## H8NC3Cl (space group P21/c), [010] axis strained uniaxially by +1.2%
MACE-MPA-0 (machine-learned potential) results
V/N: 11 Å³/atom
measured: unstrained H8NC3Cl (P21/c): volume 9.42 Å³/atom (296 K, diffraction)

## Co3CuAl4 (space group P2/m), [001] axis strained uniaxially by +2.4%
DFT (PBEsol) results
V/N: 12 Å³/atom

## TiTaCo4Ni2 (space group Pmm2)
r2SCAN meta-GGA results
remark: doubtful
V/N: 12 Å³/atom

## NiAgF4 (space group Cmmm)
PET-OMat-S (machine-learned potential) results
remark: doubtful: it relaxed to a cell whose proportions differ from the given one's by over 8%
V/N: 14 Å³/atom

## Cu3In2Ge (space group Amm2)
PET-OMAD-S (machine-learned potential) results
V/N: 16 Å³/atom

## Ti (space group R-3m), [1-100] axis strained uniaxially by +1.6%
r2SCAN meta-GGA results
V/N: 17 Å³/atom
measured: unstrained Ti (P63/mmc): volume 17.64 Å³/atom (diffraction)

## Ba2MnB2O6 (space group C2/m), (110)-layered antiferromagnetic order
DFT (PBEsol) results
V/N: 13 Å³/atom

## C6HI2N3O6 (space group C2)
rVV10 results
V/N: 15 Å³/atom

## N (space group P42/mnm)
HSE06+D3 results
remark: doubtful: two programs disagree under rev-vdW-DF2
V/N: 21 Å³/atom

## C8H12Cl4N4O2V2 (space group P-1), P = 0.5 GPa
HSE06+D3 results
V/N: 13 Å³/atom
measured: C8H12Cl4N4O2V2 (P-1) at ambient pressure: volume 13.76 Å³/atom (120 K, diffraction)

## Sc4GeTe3 (space group Pm-3m)
LAK results
V/N: 25 Å³/atom

## Mg3HfCo8 (space group P3m1)
DFT (PBEsol) results
V/N: 13 Å³/atom

## nevskite (BiSe) (space group P-3m1)
vdW-DF3-opt2 results
V/N: 30 Å³/atom
measured: BiSe (Fm-3m): volume 26.87 Å³/atom (diffraction)

## Ge2H4O2SSe (space group Pc)
PET-OMAD-S+D3(BJ) (machine-learned potential) results
V/N: 13 Å³/atom

## MoCr4Ga (space group F-43m)
DFT-LDA results
V/N: 12 Å³/atom

## Nb4Mn4Ni4Al3Ga (space group P-43m)
r2SCAN meta-GGA results
V/N: 13 Å³/atom